Crystal & Symmetry & System & Method & Result & measured \\
\hline
GaInAsSb & Pmm2 & applied [100]–[010] shear of +6.75% & DFT (PBE) & mean distance to the nearest neighbour 2.626 Å; shortest distance from Ga to its first shell of neighbours 2.572 Å; longest distance from Ga to its first shell of neighbours 2.678 Å & - \\
SnO$_2$ (tin dioxide) & P6$_2$22 & - & DFT (PBE) & theoretical band gap 1.85 eV & SnO2 (P42/mnm): band gap 3.6 eV (300 K, optical) \\
Rb$_2$CaMnF$_6$ & P4/mmm & - & PBE+U & lattice constant a 4.426 Å; lattice constant c 8.771 Å & - \\
Sc$_2$InN$_3$ & I4/mmm & uniaxial [001] strain of -2.25% & DFT (PBEsol) & volume 11.5 Å³ per atom & - \\